When Ca3WO6 (P21/c) is calculated with DFT-HSE06 (remark: without LO-TO splitting), the highest optical phonon frequency at Γ is 830 cm^-1. Experimentally, Ca3WO6 (P21/c) has a highest zone-centre phonon of 811 cm⁻¹ (powder, Raman).

We ran DFT-r2SCAN on Ta40ScSb8Se8 (C2, no. 5) and found that its G is 34 GPa and its E-modulus is 90 GPa.

When Th2Hf3 (Cmcm) is calculated with DFT-r2SCAN, the formation energy is 0.09 eV/atom.

We ran DFT-r2SCAN on the GaAuMg (210) surface (Pnma, no. 62) and found that its work function Φ is 4.15 eV.

We ran G0W0 from r²SCAN (with r²SCAN's spin-orbit coupling added) on AlZn2SbTe2 (Cc, no. 9) and found that its calculated minimum direct band gap (G0W0+SOC) is 2.25 eV and its calculated Eg,dir − Eg (G0W0+SOC) is 0.00 eV.

We ran r²SCAN+U on Ti3O4 (Pmmm, no. 47) and found that its max. atomic moment is 0.85 μ_B and its μ_0M_s is 0.00 T.

We ran DFT-r2SCAN on HfRaN2 (Pna2_1, no. 33) and found that its G is 31 GPa and its E-modulus is 82 GPa.

When Al2SiO2N2 (P4_122, no. 91) is calculated with DFT-r2SCAN, the atomic volume is 8.8 Å³ per atom.

We ran a photovoltaic cell's simulation (drift-diffusion, with G0W0's gap and AMSET on r²SCAN's bands) on Ga2Ca6As2Se5 (R-3m, no. 166) (light: sun, lifetime: 1, gap: G0W0, bands: semilocal) and found that its solar-to-electric conversion efficiency is 10.2 %, its open-circuit voltage under solar illumination is 0.59 V, its short-circuit current per unit incident power under solar illumination is 250 mA/W and its fill factor (FF) under sunlight is 69 %.

We ran DFT-HSE06 on PaLa3O7 (Cmcm, no. 63) and found that its calculated bandgap energy is 4.69 eV.

We ran r²SCAN+U, scaled to measurement on ZnMg4O5 (C2/m, no. 12) and found that its Mn²⁺ emission energy (r2SCAN+U) is 1.69 eV.

We ran HSE06 with spin-orbit coupling where it matters, over all directions on Cd2InGaGe2N6 (P1) (carriers: electrons) and found that its effective mass of electrons is 0.17 m_e.

We ran r²SCAN+rVV10 on K6Pd3Br4Cl8 (Amm2) and found that its atomic volume is 29.3 Å³ per atom.

We ran DFT-r2SCAN on Al2Fe4TaTi (P4/mmm, no. 123) (remark: the magnetic order is undecided) and found that its max. atomic moment is 0.34 μ_B, its μ_0M_s is 0.11 T, its modulus of the electron spin polarization P(EF) is 85 % and its lowest energy among non-FM spin configurations, referenced to FM is 2 meV per magnetic atom.

We ran HSE06 with spin-orbit coupling on GaBeHgCuTe4 (I-4, no. 82) and found that its Eg,dir − Eg (HSE06+SOC) is 0.04 eV and its spin–orbit lowering of the HSE06 gap Eg is 0.27 eV.

We ran DFT-r2SCAN on MoIrPd (P2/m) and found that its G is 104 GPa and its E-modulus is 276 GPa.

We ran DFT-r2SCAN on Pt2RhNi3 (P2/m, no. 10) and found that its atomic volume is 12.9 Å³ per atom.

We ran DD-r²SCANH with spin-orbit coupling on IrSiP3 (Pc, no. 7) and found that its calculated bandgap energy is 1.29 eV.

We ran DFT-r2SCAN on the (102) surface of Co2GeSi (P21) (no spin) and found that its work function Φ is 4.74 eV.

We ran DFT-r2SCAN on NbSi (Pnma, no. 62) and found that its mean formation energy of a set of vacancies is 0.93 eV.

When Hg3Re3Hf5 (P4/mmm, no. 123) is calculated with DFT-r2SCAN, the atomic volume is 19.3 Å³ per atom.

When H_{i} in Mg23Ca6 (Fm-3m, no. 225) is calculated with DFT-r2SCAN, the binding energy of an extra hydrogen atom to the host lattice is 0.57 eV, the volume change on inserting one H atom is -10.0 Å³ and the ΔM_tot of the cell on adding one H atom is 0.00 μ_B.

We ran a fit to the RPA's screening (on r²SCAN's bands) on AlIn2As3 (Cmc2_1, no. 36) and found that its inverse screening radius is 1.16 Å⁻¹.

When YMo3O11 (P21) is calculated with r²SCAN+U, the density is 4.24 g/cc and the energy relative to the most stable decomposition products is 131 meV atom⁻¹.